Within PET-MAD-S 1.6 (machine-learned potential), monoclinic TaNb3Si3Ge (Pm, #6) (remark: without LO-TO splitting) is found to have a highest optical phonon frequency at Γ of 427 cm^-1.
Within MACE-MPA-0 (machine-learned potential), monoclinic Fe3Ni3Se8 (C2/m, #12) (remark: without LO-TO splitting) is found to have a highest optical phonon frequency at Γ of 190 cm^-1.
tetragonal Cu3Al (P4/mmm, #123) ([001] axis strained uniaxially by -1.5%) was studied in EAM (force field) (remark: without LO-TO splitting), where its highest optical phonon frequency at Γ equals 311 cm^-1.
cubic Pd2Si (Fm-3m, #225) (under biaxial strain of +1.5% in the (001) plane) was studied in PET-OMat-S (machine-learned potential) (remark: without LO-TO splitting), where its highest optical phonon frequency at Γ equals 300 cm^-1.
Within PBE, cubic ScPb2TaSe6 (Fm-3m, #225) (remark: without LO-TO splitting) is found to have a highest optical phonon frequency at Γ of 273 cm^-1.
Within PBE+D3, cubic CsPbF3 (Pm-3m, #221) (under biaxial strain of -1.5% in the (001) plane) (remark: doubtful; without LO-TO splitting) is found to have a highest optical phonon frequency at Γ of 213 cm^-1.
orthorhombic CsCaI2Br (Pmmm, #47) (under biaxial strain of +1% in the (001) plane) was studied in PBEsol (remark: without LO-TO splitting), where its highest optical phonon frequency at Γ equals 210 cm^-1.
Within PBEsol, tetragonal Cd2SeTe (P-4m2, #115) (under biaxial strain of +3% in the (001) plane) (remark: without LO-TO splitting) is found to have a highest optical phonon frequency at Γ of 166 cm^-1.
Within PBE, trigonal CaCdZnS3 (P3m1, #156) (remark: without LO-TO splitting) is found to have a highest optical phonon frequency at Γ of 328 cm^-1.
γ-CuBr (F-43m) (+1.6% uniaxial strain along [110], other dimensions held) was studied in PET-MAD-S 1.6 (machine-learned potential) (remark: without LO-TO splitting), where its highest optical phonon frequency at Γ equals 131 cm^-1. Experiment gives unstrained CuBr (F-43m) a highest zone-centre phonon of 138 cm⁻¹ (single crystal, 80 K, Raman).
Within PBEsol, tetragonal BaAl2 (P4/nmm, #129) (remark: without LO-TO splitting) is found to have a highest optical phonon frequency at Γ of 287 cm^-1.
hexagonal TaLiS2 (P63/mmc, #194) was studied in PET-MAD-S 1.6 (machine-learned potential) (remark: without LO-TO splitting), where its highest optical phonon frequency at Γ equals 581 cm^-1.